Formula; Space group; Case; Method; Remark; Result; expt.
K4BrF3; Pm-3m; -; r2SCAN+D3(BJ); doubtful: it includes the strain energy of another functional's geometry; formation energy -2.58 eV/atom; -
ordered Hf0.5Zr0.25Ti0.25N; I-4m2; -; SevenNet-l3i5 (machine-learned potential); without LO-TO splitting; maximum zone-center phonon frequency (no LO-TO splitting) 537 1/cm; -
zincblende mercury(II) telluride; -; -; GGA-PBEsol; -; incompressibility 42 GPa; bulk modulus = 42.3 GPa
Lu2VAsO8; I-4m2; -; LDA; -; electron effective mass 1.98 m0; -
rocksalt sodium fluoride; Fm-3m; -1% [110] uniaxial strain; PBE0@PBE; -; calculated E_gap 9.28 eV; unstrained NaF (Fm-3m): optical gap = 10.6 eV (lowest absorption peak)
rocksalt niobium(IV) carbide; Fm-3m; -; GGA-PBEsol; -; incompressibility 322 GPa; bulk modulus = 300 GPa (ultrasonic)
zincblende indium monophosphide; F-43m; -1.5% [001] uniaxial strain; HSE; -; calculated E_gap 1.45 eV; unstrained InP (F-43m): band gap = 1.35 eV (300 K)
NaSnAs; P63mc; -; LDA; -; "second-order elastic constant C44 14.72 GPa; ν_H 0.255; polycrystalline longitudinal sound velocity 3.534 km s⁻¹; polycrystalline shear wave velocity 2.028 km s⁻¹; Debye characteristic temperature from elastic data 227.0 K"; -
HfGeN2; P-6m2; -; r²SCAN; -; lowest optical phonon frequency at Γ (imaginary shown as negative) -304.2 1/cm; -
thiogallate-type cadmium aluminum selenide; -; -; PET-OMAD-S (machine-learned potential); -; volume 25.3 A^3/atom; volume = 25.20 Å³/atom (diffraction)
zinc-blende CdS; F-43m; +0.75% biaxial strain in the (110) plane; Stillinger-Weber (force field); -; "E_strained − E_unstrained 1.160 meV/atom; average in-plane stress (tensile positive) 0.989 GPa"; -
Al3NP2; P3m1; biaxially strained by +1.6% in the (11-20) plane; GGA-PBE; -; calculated E_gap 0.00 eV; -
rock-salt YS; Fm-3m; -; LDA; -; DOS near E_F (about ±0.4 eV) 0.405 states/eV per atom; -
AgTiS2; P-3m1; -; RPBE; -; "DOS near E_F (about ±0.2 eV) 0.698 states/eV per atom; avg. Fermi velocity v_F 2.925 10⁵ m/s"; -
AgAu2; I4/mcm; -; GGA-PBEsol; -; "D_calc 15.52 g cm⁻³; mean nearest-neighbour (NN) spacing 2.689 angstrom; lattice constant a 6.361 angstrom; lattice parameter c 5.307 angstrom; average distance from the Au site to its 15 nearest neighbors 3.129 angstrom"; -
ZrNbCN; P3m1; -; GGA-PBEsol; -; "D_calc 7.650 g cm⁻³; mean nearest-neighbour (NN) spacing 2.229 angstrom; lattice constant a 3.120 angstrom; lattice parameter c 5.412 angstrom; average distance from the Zr site to its 6 nearest neighbors 2.286 angstrom"; -
TaWNbRu; F-43m; -; r²SCAN; -; volume 16.1 A^3/atom; -
WC-type molybdenum monophosphide; -; -; GGA-PBEsol; -; "basal-plane ρλ 12.48 10⁻¹⁶ Ω m²; ρλ along the c-axis 8.977 10⁻¹⁶ Ω m²"; -
HfMoCP; P3m1; -; GGA-PBEsol; -; incompressibility 221 GPa; -
rocksalt strontium monoxide; -; -; PBEsol+D3; -; calculated E_gap 3.15 eV; band gap = 6.0 eV
hcp elemental cadmium; -; -; GGA-PBEsol; doubtful: the k-mesh, or the interpolation on it, may be too coarse; volume 20.7 A^3/atom; volume = 21.59 Å³/atom (diffraction)
KNa3Br4; Pm-3m; -; LDA; -; volume 26.7 A^3/atom; -
LuPd3; Pm-3m; -; LDA; -; "DOS near E_F (about ±0.2 eV) 0.630 states/eV per atom; avg. Fermi velocity v_F 3.926 10⁵ m/s"; -
Cu2RhPt; P4mm; -; r²SCAN; -; "DOS near E_F (about ±0.2 eV) 1.123 states/eV per atom; avg. Fermi velocity v_F 2.955 10⁵ m/s; shear modulus (VRH average) 77.02 GPa; modulus of elasticity (Hill average) 206.0 GPa; second-order elastic constant C11 335.2 GPa; second-order elastic constant C12 141.3 GPa"; -